Calculated properties

* ordered MoS1.5Se0.5 (P-6m2), P-6m2 configuration, 20% heteroatomic pairs: PBE+D3(BJ) ΔE vs. P3m1 order 1.033 meV atom⁻¹
* CuC2N2Se2, sheet: DFT-LDA (remark: doubtful) cell length a 3.736 angstrom
* NaLiFe2F6 (Amm2), uniaxial [001] strain of +1%: PET-OMat-S (machine-learned potential) (remark: doubtful: it relaxed to a cell whose proportions differ from the given one's by over 8%) mean atomic volume 11.9 Å³/atom
* InS (R3m), on the lattice of InSe: PBE+D3(BJ) (remark: without LO-TO splitting) highest-frequency Γ mode without LO–TO splitting 260 cm^-1 [experiment: unstrained InS (Pnnm): highest zone-centre phonon = 317.6 cm⁻¹ (single crystal, 300 K, Raman scattering)]